Q: What does PET-OMAD-S (machine-learned potential) give for TlNa2 (space group P6/mmm)?
A: The modulus of rigidity (Hill average) is 7.64 GPa, the Hill-averaged Young's modulus is 19.87 GPa, the single-crystal elastic constant C11 is 31.54 GPa, the single-crystal elastic constant C12 is 11.94 GPa, the single-crystal elastic constant C13 is 5.71 GPa and the single-crystal elastic constant C33 is 39.18 GPa.

Task: estimate the TPSS result for tetragonal KBiAlTaO6 (space group P4mm).
Answer: calculated band gap 2.20 eV

Task: estimate the PBEsol result for half-Heusler ScPtSb.
Answer: lowest zone-centre optic mode frequency (negative when imaginary) 158.0 cm-1

Q: What does PBEsol give for tetragonal LuKTe2 (space group I4/mcm)?
A: The ΔH_f is -1.10 eV atom⁻¹.

Task: estimate the r²SCAN result for monoclinic Bi3SbSeTe5 (space group Cm).
Answer: a 21.35 Å, lattice parameter b 4.348 Å, c lattice constant 7.538 Å, volumetric mass density 7.007 g/cm3, average nearest-neighbour interatomic distance 3.019 Å and angle between the a and c axes of the conventional cell 96.77 deg

Q: What does GW (G0W0@PBE) give for CsCl-type KBr (with the lattice vectors of TlBr)?
A: The calculated minimum direct band gap is 6.538 eV.
When unstrained KBr (Fm-3m) is measured, the band gap is 7.4 eV.

Q: What does HSE06@PBE give for rhombohedral InGa2AlO6 (space group R3) (applied [0001]–[11-20] shear of +2.25%)?
A: The calculated band gap is 4.32 eV.

Q: What does PBEsol give for monoclinic Ga3Al2N2Sb3 (space group Cm)?
A: The volumetric mass density is 5.516 g/cm3, the average nearest-neighbour interatomic distance is 2.163 Å, the a is 19.86 Å, the lattice parameter b is 3.723 Å, the c lattice constant is 5.566 Å and the angle between the a and c axes of the conventional cell is 106.2 deg.

Task: estimate the PBEsol result for rhombohedral LiCu3O2 (space group R-3m) (P = 2.5 GPa).
Answer: average volume per atom 12.1 Å3/atom

Task: estimate the HSE06@PBE result for tetragonal SrZnSn2O6 (space group P4/mmm).
Answer: calculated band gap 1.73 eV

Q: What does rev-vdW-DF2 give for GeZrO3 (space group I4/m) (at 0.5 GPa)?
A: The m_e* is 0.45 mₑ.

Task: estimate the PBE result for rutile-type ZrO2 (biaxially strained by +1.2% in the (100) plane).
Answer: average volume per atom 13.2 Å3/atom
As measured, unstrained ZrO2 (P21/c) has a volume of 11.74 Å³/atom (diffraction).